Q: What does SevenNet-0 (machine-learned potential) give for BaPbHfSnO6 (P4mm) (1 + 1 superlattice)?
A: The mean atomic volume is 14 Å3/atom.

Task: estimate the vdW-DF-C09 result for a two-dimensional structure of CrPCl (bilayer, parallel stacking, P over Cl).
Answer: calculated electronic band gap 0.0 eV

In the lab, Al0.5In0.5N (alloy, wurtzite, P63mc) shows an optical gap of 2.56 eV (film, sputtered on sapphire, degenerate n-type 10^20-10^21 cm-3, Burstein-Moss shifted).
Task: estimate the PBE0@PBE result for InAlN2 (Cm).
Answer: calculated electronic band gap 2.8 eV

Q: What does PET-MAD-S 1.6 (machine-learned potential) give for WNbTi2Zr2N6 (P3m1) ((2,2) superlattice)?
A: The heat of formation is -1.5 eV per atom.

Q: What does LDA give for a two-dimensional structure of MoSeTe (bilayer, 180° twist, Se on top of Te) (remark: doubtful)?
A: The EA is 3.6 eV.

Q: What does LDA give for CoFe2Mn (Pmmm)?
A: The mean atomic volume is 11 Å3/atom.

In experiments on Ba2MnWO6 (Fm-3m), the ordered moment is 4.5 μB (for Mn, give or take 0.1, at 2 K, by neutron diffraction, on a powder).
Task: estimate the RPBE result for double perovskite Ba2MnWO6 (Fm-3m).
Answer: largest local magnetic moment (spin contribution) 4.078 μ_B

Q: What does GGA-PBE give for MoB2 (P6_3/mmc)?
A: The average DOS within approximately ±0.4 eV of the Fermi level is 0.265 states/eV per atom.

Task: estimate the RPBE result for CaCsBr3 (P6_3/mmc).
Answer: calculated electronic band gap 4.4 eV

Task: estimate the vdW-DF-cx result for a two-dimensional structure of TiSSe (bilayer, parallel stacking, Se over S).
Answer: average DOS within approximately ±0.2 eV of the Fermi level 0.246 states/eV per atom and interlayer binding energy Eb of the two sheets 0.262 J/m^2

Task: estimate the PET-OMAD-S (machine-learned potential) result for WMoTi2CN (Imm2) ((1,1) superlattice).
Answer: Debye temperature derived from elastic moduli 458.2 K

Task: estimate the PBE+D3(BJ) result for SnVSe2S2 (P3m1) ((2,2) superlattice).
Answer: net spin moment 0.2 μB/atom

Task: estimate the MACE-MPA-0 (machine-learned potential) result for FeCoPt (I4mm).
Answer: shear modulus (VRH average) 82.93 GPa, VRH Young's modulus 218.1 GPa, elastic stiffness constant C11 346.2 GPa, elastic stiffness constant C12 77.46 GPa, elastic stiffness constant C13 168.2 GPa and elastic stiffness constant C33 249.2 GPa

Task: estimate the HSE result for a two-dimensional structure of BiSbSe3 (parallel bilayer, Se-on-Se stacking).
Answer: calculated minimum direct band gap 1.048 eV

Task: estimate the LDA result for a sheet of TaS2 (two layers, turned 180°, S over Ta).
Answer: electron work function 5.3 eV

Q: What does LDA give for Ta3CN2 (P-6m2)?
A: The average DOS within approximately ±0.4 eV of the Fermi level is 0.366 states/eV per atom.

Q: What does TPSS give for CrZrN2 (P4/mmm)?
A: The average DOS within approximately ±0.4 eV of the Fermi level is 0.347 states/eV per atom, the spin polarization P close to the Fermi level is 21.09 % and the largest local magnetic moment (spin contribution) is 2.796 μ_B.

Q: What does HSE give for a two-dimensional structure of WSeTe (bilayer, 180° twist, Te on top of Se) (remark: doubtful)?
A: The EA is 4.4 eV.

Task: estimate the r2SCAN+D3(BJ) result for a two-dimensional structure of InS (180°-twisted bilayer with S in the hollow position).
Answer: ionisation energy 6.3 eV

Task: estimate the LDA result for Sn2MgI6 (P-31m).
Answer: electron effective mass m* 0.27 m0

Task: estimate the GGA-PBE result for GaInAlP2As (Pmm2) ((1,1) superlattice).
Answer: hole eff. mass (directional harmonic avg.) 0.191 m0, shear modulus (VRH average) 39.09 GPa, VRH Young's modulus 98.25 GPa, Poisson's ratio (Voigt–Reuss–Hill average) 0.257, calculated Vickers hardness (empirical relation) 5.902 GPa and polycrystalline longitudinal sound velocity 5.395 km s⁻¹

Q: What does LDA give for a sheet of WSe2 (two layers, turned 180°, Se over W)?
A: The ionisation energy is 5.2 eV.

Q: What does GGA-PBE give for BaSrTiRuO6 (P4mm) (1 + 1 superlattice)?
A: The heat of formation is -2.5 eV per atom.

Q: What does LDA+U give for a sheet of CoCl2?
A: The net spin moment is 1.0 μB/atom.

Task: estimate the GGA-PBE result for NbTaLiNaO6 (R3) ((1,1) superlattice).
Answer: mean atomic volume 12 Å3/atom

Q: What does r2SCAN+D3(BJ) give for a two-dimensional structure of Ga2TeSe (untwisted bilayer, Te facing a hollow of the other layer)?
A: The interlayer binding energy Eb of the two sheets is 0.252 J/m^2.

Q: What does rVV10 give for a sheet of BiSbSe2Te (two layers, parallel, Se over Se)?
A: The calculated minimum direct band gap is 0.752 eV.

Q: What does PBE+D3(BJ) give for MoWSeSTe2 (P3m1) ((2,2) superlattice)?
A: The crystal density is 8.471 g/cc, the average nearest-neighbour interatomic distance is 2.559 Å, the unit cell dimension a is 3.352 Å, the cell length c is 26.03 Å, the mean separation ⟨d⟩ between sulfur and its 3 closest neighbors is 2.430 Å and the mean separation ⟨d⟩ between selenium and its 3 closest neighbors is 2.533 Å.

Task: estimate the MACE-MPA-0 (machine-learned potential) result for Zr2CaBaO6 (Amm2).
Answer: mean atomic volume 15 Å3/atom

Q: What does PET-MAD-S 1.6 (machine-learned potential) give for GaBIn2P4 (P-4m2) ((1,1) superlattice)?
A: The mean atomic volume is 20 Å3/atom.

Q: What does PET-OMat-S (machine-learned potential) give for ZnMnS2 (P3m1)?
A: The mean atomic volume is 21 Å3/atom.

Q: What does GGA-PBEsol give for AlPtCoTi (Pmmm)?
A: The mean atomic volume is 13 Å3/atom.